Li6Gd(BO3)3 (P21/c): calculated and measured properties

Volume
- calculated, r2SCAN: 10 Å³/atom
- measured: 10.13 Å³/atom (diffraction)